Calculated properties

- MgY2Ag in P4/mmm, tetragonal: HSE06 (remark: without LO-TO splitting) highest zone-center phonon 228 cm-1
- MgZnO2 in P-4m2, tetragonal, ε_[001] = +2%, uniaxial: PET-MAD-S 1.6 (machine-learned potential) volume 11.9 Å³/atom
- Pb3Si2C3 in Fmm2, orthorhombic: r2SCAN density 7.517 g/cm³, mean distance to the nearest neighbour 2.088 Å, lattice constant a 6.236 Å, lattice constant b 7.590 Å, lattice constant c 13.33 Å, mean distance from the Pb site to its 4 nearest neighbours 2.820 Å
- MgAgAl4 in C2/m, monoclinic: HSE06 lowest optical phonon at the zone centre (negative if imaginary) 78.17 cm⁻¹
- Ru2Pt3 in R-3m: r2SCAN volume 14.6 Å³/atom
- Zr2Cu2GeSiSb2 in P-4m2, on the lattice of Zr2Cu2GeSiAs2: r2SCAN density of states within about 0.2 eV of the Fermi level 0.196 states/eV per atom
- SnPb4Se4Te in R3m, rhombohedral: r2SCAN (remark: doubtful) electron effective mass 0.14 m_e
- spinel ZnIn2O4 in Fd-3m, cubic: r2SCAN density 6.708 g/cm³, mean distance to the nearest neighbour 2.069 Å, lattice constant a 8.925 Å, mean distance from In to its 6 nearest neighbours 2.179 Å
- K2PtP2 in Cmcm, orthorhombic: HSE06 formation energy -0.63 eV/atom
- Cu2HgSiSeTe3 in Cm, monoclinic: r2SCAN+SOC (remark: doubtful: the gap is so narrow that the bands may be crossed or inverted) theoretical smallest direct gap 0.151 eV
- Hf3TiN4 in P4/mmm, tetragonal: mBEEF density of states within about 0.2 eV of the Fermi level 0.344 states/eV per atom
- MgSiO3 in C2/m, monoclinic, +1.6% (001) biaxial strain: PBEsol volume 10.3 Å³/atom [expt.: unstrained MgSiO3 (Pbca): volume = 10.41 Å³/atom (diffraction)]